| compound | symmetry | case | method | result | measured |
|---|---|---|---|---|---|
| NaCl-type NaBr | - | - | PET-OMat-S+D3(BJ) (machine-learned potential) | average volume per atom 25.6 Å^3/atom | volume = 26.64 Å³/atom (diffraction) |
| NaCl-type SrTe | - | - | HSE06@PBE | computed lowest direct bandgap 3.236 eV | smallest direct gap = 3.6 eV (optical spectroscopy) |
| tantalum tungsten selenide (TaWSe$_4$) | C2/m | - | PBE+D3(BJ) | shortest W nearest-neighbour distance 2.545 angstrom; largest W–ligand distance in the first coordination shell 2.553 angstrom | - |
| quartz (SiO$_2$) | P3$_1$21 | biaxially strained by +3% in the (11-20) plane | non-SCC DFTB (tight binding) | average volume per atom 13.1 Å^3/atom | unstrained SiO2 (P3121): volume = 12.62 Å³/atom (diffraction) |
| SnReSe$_2$Te$_2$ | Pm | external pressure of 3 GPa | r²SCAN+rVV10 | average volume per atom 24.1 Å^3/atom | - |
| strontium titanium ruthenium oxide (Sr$_2$TiRuO$_6$) | I4/m | - | rev-vdW-DF2 | magnetic moment per atom 0.20 μB per atom | - |
| SeMoO6 | - | sheet | LDA | computed band gap 0.00 eV | - |
| Zn$_4$Se$_3$Te | Cm | - | SCAN | computed lowest direct bandgap 1.322 eV | - |
| indium telluride (InTe) | C2/m | biaxially strained by -1.5% in the (001) plane | PBE+D3(BJ) | largest Te–ligand distance in the first coordination shell 2.906 angstrom; relative change in the (001) interplanar spacing 3.132 % | - |
| rutile TiO2 | P42/mnm | -1.5% biaxial strain in the (100) plane | PBE | c-axis lattice parameter 2.919 angstrom; ρ$_{calc}$ 4.201 g/cm³; average nearest-neighbour interatomic distance 1.945 angstrom; shortest O nearest-neighbour distance 1.945 angstrom; largest O–ligand distance in the first coordination shell 2.005 angstrom; relative change in the (100) interplanar spacing 1.835 % | unstrained TiO2 (rutile, P42/mnm): a = 4.594, c = 2.962 Å, density = 4.23 g/cm³ (natural mineral) |
| gallium aluminum antimonide (GaAlSb$_2$) | P-4m2 | - | RPBE | G$_H$ 28.60 GPa; polycrystalline Young's modulus (Hill) 70.45 GPa; second-order elastic constant C$_{11}$ 86.50 GPa; second-order elastic constant C$_{12}$ 14.92 GPa; second-order elastic constant C$_{13}$ 29.98 GPa | - |
| barium aluminum silicide (Ba$_3$Al$_2$Si$_2$) | Immm | biaxially strained by +1.5% in the (100) plane | PBE | density of states N(E) averaged over approximately E$_F$ ± 0.2 eV 0.442 states/eV per atom; energy relative to the unstrained structure 3.555 meV atom⁻¹; average in-plane normal stress (+ tensile, − compressive) 1.145 GPa | - |